Simulation summary

r2SCAN predicts that SrLiAs (space group P6$_{3}$/mmc) has an average volume per atom of 23.7 Å3/atom. Experiment gives SrLiAs (Pnma) a volume of 23.13 Å³/atom (295 K, diffraction).
optB88-vdW predicts that AuGeAs2 (space group C2/m) (+0.75% biaxial strain in the (010) plane) has an average volume per atom of 21.1 Å3/atom.
HSE06 gives AlCo$_{4}$Nb (space group F$\bar{4}$3m) (+1.5% [001] uniaxial strain) an average volume per atom of 11.8 Å3/atom.
rVV10 predicts that Mo$_{3}$Ti$_{3}$Sb$_{2}$ (space group R32) has an average volume per atom of 17.2 Å3/atom.
PET-MAD-S 1.6 (machine-learned potential) predicts that Mo$_{2}$W$_{4}$NbTa (space group P$\bar{4}$m2) has an average volume per atom of 16.4 Å3/atom.
vdW-DF2 predicts that Ga$_{2}$La$_{2}$TeSe$_{3}$ (space group Pm) has an average volume per atom of 29.8 Å3/atom.
PET-OMat-S (machine-learned potential) gives Ga$_{5}$InSb$_{6}$ (space group P3m1) (-1% (10$\bar{1}$0) biaxial strain) an average volume per atom of 30.7 Å3/atom.
non-SCC DFTB (tight binding) predicts that β-cristobalite silicon dioxide (space group I$\bar{4}$2d) has an average volume per atom of 14.1 Å3/atom. In the lab, SiO2 (P3121) shows a volume of 12.56 Å³/atom (diffraction).